{"formula": "SrAgAs", "sg": "P-6m2", "xc": "HSE06", "volume [Å³/atom]": 25.5, "experiment": "SrAgAs (P63/mmc): volume 24.55 Å³/atom (diffraction)"}
{"formula": "PaAsSe", "sg": "P4/nmm, tetragonal", "xc": "MACE-MPA-0 (machine-learned potential)", "shear modulus (Hill average) [GPa]": 43.88, "Young's modulus (Hill average) [GPa]": 113.8, "elastic constant C11 [GPa]": 135.7, "elastic constant C12 [GPa]": 88.64, "elastic constant C13 [GPa]": 62.91, "elastic constant C33 [GPa]": 142.5}
{"formula": "Pb3GeSe4", "sg": "I4/mmm, tetragonal", "case": "on the lattice of Pb3SnSe4", "xc": "LAK", "calculated smallest direct gap [eV]": 0.935}
{"formula": "Sc5SbTe4", "sg": "Immm, orthorhombic", "xc": "PET-MAD-S 1.6 (machine-learned potential)", "formation energy [eV/atom]": -1.28}
{"formula": "C14H12N2Se4", "sg": "P-1, triclinic", "case": "at 2 GPa", "xc": "GW (G0W0@HSE06)", "calculated smallest direct gap [eV]": 1.957}
{"formula": "InAlB2N4", "sg": "I-42m", "xc": "MACE-MPA-0 (machine-learned potential)", "bulk modulus [GPa]": 225}
{"formula": "Y3PSb2", "sg": "P-3m1", "case": "-0.75% biaxial strain in the (0001) plane", "xc": "MGGAC", "density of states within about 0.2 eV of the Fermi level [states/eV per atom]": 0.109}
{"formula": "CsNa2AsSe4", "sg": "I-42m, tetragonal", "xc": "DD-PBE0", "calculated band gap [eV]": 2.69}